| formula | space group | system | experiment | method | result |
|---|---|---|---|---|---|
| Co3F12Mn | C2/c | element: Mn | - | r²SCAN+U (U by linear response) | DFT+U electronic band gap (r2SCAN functional, own Hubbard U, V omitted) 2.56 eV |
| Cs2NiO3 | C2/c | - | - | r²SCAN+U | net magnetic moment μ 0.00 μB/atom |
| AcKO6Pb2 | Pmn21 | - | - | DFT-r2SCAN | mass loss as O2 in the first decomposition step 1.0 % |
| N2NaTa | R-3m | - | - | r²SCANh | calculated band-gap energy 2.25 eV |
| AlF7ScTl | Pm | - | - | DFT-HSE06 | calculated band-gap energy 5.41 eV |
| Co3Ge2Li | P6/mmm | - | - | DFT-r2SCAN | atomic volume 13.9 Å3/atom |
| CGd2S | P63/mmc | - | - | DFT-PBE | max. atomic moment 6.88 Bohr magnetons; saturation magnetization 2.04 T; absolute DOS spin polarization at E_F 100 %; energy gain of the FM state over the most stable alternative spin configuration 1 meV per magnetic atom |
| CuIMnS | I212121 | - | - | DFT-HSE06 | max. atomic moment 4.28 Bohr magnetons; saturation magnetization 0.00 T; energy gain of the FM state over the most stable alternative spin configuration -52 meV per magnetic atom |
| Ir2LaSi6U | P4mm | - | - | DFT-PBE | atomic volume 17.7 Å3/atom |
| YbAlSi | P-6m2 | - | - | DFT-r2SCAN | formation energy from the elements -0.55 eV per atom |
| EuSO4 | P4/n | - | - | r²SCAN+rVV10 | formation energy from the elements -2.34 eV per atom |
| wurtzite-derived Mg2N3P | - | - | band gap 5.3 eV (powder, N K-edge X-ray emission and absorption spectroscopy) | DD-RSH-CAM | calculated band-gap energy 6.02 eV |
| ScAlSe3 | R3c | - | - | DFT-r2SCAN | atomic volume 22.5 Å3/atom |
| Cu7O8 | Immm | - | - | DFT-r2SCAN | max. atomic moment 0.74 Bohr magnetons; saturation magnetization 0.19 T; absolute DOS spin polarization at E_F 53 % |
| BrCsI2Sn perovskite | P4/mmm | - | - | r²SCAN+rVV10 | atomic volume 43.9 Å3/atom |
| Fe3Ni | P4/mmm | - | - | DFT-r2SCAN | formation energy from the elements -0.02 eV per atom |
| Mn3O4V | Pm-3m | - | - | PBE+U | density 5.17 g cm⁻³ |
| P4S2Se2 | Cmc21 | - | - | r²SCAN+D4 | net magnetic moment μ 0.00 μB/atom |
| NdRhAl4Si2 | P4/mmm | - | - | DFT-PBE | density 4.72 g cm⁻³; ΔE vs. competing phases -3 meV/atom; density of states at the Fermi level 0.24 per eV per atom |
| Mn2Ni4GaAl | P4/mmm | - | - | DFT-r2SCAN | atomic volume 12.0 Å3/atom |
| Cs2F4Sr | Pbam | - | - | DFT-r2SCAN | atomic volume 23.9 Å3/atom |
| O4TcTi | C2/m | - | - | r²SCAN+U | max. atomic moment 1.32 Bohr magnetons; saturation magnetization 0.00 T; energy gain of the FM state over the most stable alternative spin configuration -196 meV per magnetic atom |
| Fe3GeZn2 | P6/mmm | - | - | DFT-r2SCAN | atomic volume 14.9 Å3/atom |
| BaCuP | P213 | - | - | r²SCAN+rVV10 | density 5.67 g cm⁻³; cohesive energy per atom 4.18 eV per atom |